First-principles data

Task: estimate the HISS result for EuCa2Zn2 (Cmmm).
Answer: density of states within about 0.2 eV of the Fermi level 0.635 states/eV per atom, spin polarisation near the Fermi level 7.18 % and largest spin moment on one atom 7.099 μB

Task: estimate the PBEsol result for trigonal InGaAlN3 (No. 156) (ε_[0001] = +2%, uniaxial).
Answer: energy relative to the unstrained cell 4.861 meV/atom and uniaxial stress, positive in tension 6.371 GPa

Task: estimate the PET-MAD-S 1.6 (machine-learned potential) result for tetragonal Ti6Ga2C (No. 123) (ε_[001] = -1%, uniaxial) (remark: without LO-TO splitting).
Answer: top optical phonon 705 cm⁻¹

Q: What does optB88-vdW give for hexagonal ordered ScSe0.5S0.5 (No. 194)?
A: The volume is 19.0 Å³ per atom.

Task: estimate the r2SCAN result for tetragonal LaCoGe3 (No. 107).
Answer: volume 18.6 Å³ per atom
Measurements on it find a volume of 18.67 Å³/atom (diffraction).

Task: estimate the PBEsol result for rock salt zirconium nitride (ε_[111] = +3%, uniaxial).
Answer: density of states within about 0.2 eV of the Fermi level 0.327 states/eV per atom, mean Fermi velocity 9.924 10⁵ m/s, Drude plasma energy (mean over directions) 8.615 eV, Drude plasma energy (in the basal plane) 8.658 eV, Drude plasma energy (along c) 8.530 eV and resistivity times mean free path, ρλ (mean over directions) 6.923 10⁻¹⁶ Ω m²
Experiment gives ZrN (Fm-3m) a plasma energy of 8.07 eV (film, 295 K, Drude-Lorentz fit to published optical spectra), a plasma energy of 7.35 eV (film, 295 K, Drude-Lorentz fit to published optical spectra) and a plasma energy of 7.66 eV (film, 295 K, Drude-Lorentz fit to published optical spectra).

Task: estimate the PET-OMAD-S (machine-learned potential) result for triclinic LiAgAl2Se3Te (No. 1).
Answer: transverse speed of sound in a polycrystal 1.936 km/s and elastic Debye temperature 221.5 K

Task: estimate the r2SCAN result for Li3MoO3F3 (R3) (-1% biaxial strain in the (0001) plane).
Answer: lattice constant a 4.990 Å, lattice constant c 13.94 Å, density 3.675 g/cm³, mean distance to the nearest neighbour 1.872 Å, shortest distance from F to its first shell of neighbours 1.938 Å and longest distance from F to its first shell of neighbours 2.129 Å

Q: What does r2SCAN give for monoclinic CsK2TlCl4 (No. 10) (under biaxial strain of +2.4% in the (001) plane)?
A: The calculated smallest direct gap is 4.591 eV.

Task: estimate the SevenNet-l3i5 (machine-learned potential) result for tetragonal MnCo5Pt2 (No. 139).
Answer: shear modulus (Hill average) 94.36 GPa, Young's modulus (Hill average) 240.3 GPa, highest zone-centre vibration of the computed cell 280.5 cm⁻¹, energy of mixing from Co3Pt and Mn3Pt in the Pm-3m structure 5.237 meV/atom, Poisson's ratio (Hill average) 0.274 and longitudinal speed of sound in a polycrystal 4.941 km/s

Task: estimate the PBEsol result for hexagonal CaYPd4Zn2 (No. 187).
Answer: density of states within about 0.2 eV of the Fermi level 0.405 states/eV per atom, shear modulus (Hill average) 35.97 GPa, Young's modulus (Hill average) 95.13 GPa, elastic constant C11 157.8 GPa, elastic constant C12 84.05 GPa and elastic constant C13 57.61 GPa

Q: What does HSE06 give for hexagonal NbAu3 (No. 194)?
A: The density of states within about 0.2 eV of the Fermi level is 0.702 states/eV per atom.

Task: estimate the PET-MAD-S 1.6 (machine-learned potential) result for Cd3HgS2Se2 (R3m) (+1% biaxial strain in the (10-10) plane) (remark: without LO-TO splitting).
Answer: top optical phonon 277 cm⁻¹

Q: What does HSE06 give for CaZn5Te6 (P3m1)?
A: The calculated band gap is 2.04 eV.

Q: What does r²SCAN+SOC give for orthorhombic HfSeH2 (No. 31)?
A: The volume is 12.0 Å³ per atom.

Task: estimate the WC result for tetragonal Sc3Ni2Zn (No. 123) (under biaxial strain of -2.4% in the (100) plane).
Answer: density of states within about 0.2 eV of the Fermi level 0.639 states/eV per atom

Task: estimate the LDA result for trigonal cadmium diphosphide (CdP2) (No. 164) (remark: doubtful: it relaxed to a cell whose proportions differ from the given one's by over 8%; without LO-TO splitting).
Answer: top optical phonon 518 cm⁻¹
In experiments on CdP2 (P43212), the highest zone-centre phonon is 465.7 cm⁻¹ (single crystal, infrared reflectance).

Q: What does HSE06 give for Li2ZnI4 (Cmmm)?
A: The calculated band gap is 2.90 eV.

Task: estimate the WC result for hexagonal V4AuCuC2 (No. 187).
Answer: density of states within about 0.2 eV of the Fermi level 0.693 states/eV per atom

Task: estimate the PET-MAD-S 1.6 (machine-learned potential) result for tetragonal Al4SnAs2Se (No. 121).
Answer: energy of formation -0.42 eV per atom

Task: estimate the GFN1-xTB (tight binding) result for rhombohedral Ga2Al3P3As2 (No. 160) (under biaxial strain of +1% in the (0001) plane).
Answer: volume 22.4 Å³ per atom

Q: What does r2SCAN give for FrCs3Br4 (Cmmm) (-2.25% biaxial strain in the (010) plane, other dimensions held)?
A: The energy relative to the unstrained cell is 5.677 meV/atom and the mean in-plane stress, positive in tension is -0.875 GPa.

Task: estimate the B3LYP result for trigonal Cd2ZnTe3 (No. 156).
Answer: calculated band gap 1.73 eV

Task: estimate the HSE06+D3(BJ) result for trigonal Ti3Sn2S5Se5 (No. 156) (fixed Hf3Sn2S5Se5 cell).
Answer: calculated band gap 0.60 eV